Calculated properties

| Compound | Symmetry | expt. | Method | Remark | Result |
|---|---|---|---|---|---|
| C52H46O4 | P-1 | volume = 9.51 Å³/atom (100 K, diffraction) | r2SCAN+rVV10 | doubtful: the cell isn't fully relaxed | volume per atom 9.0 Å^3/atom |
| Cd-In compound Cd₃In | Pm3̄m | - | SevenNet-l3i5 (machine-learned potential) | without LO-TO splitting | ω_max(Γ) 78 1/cm |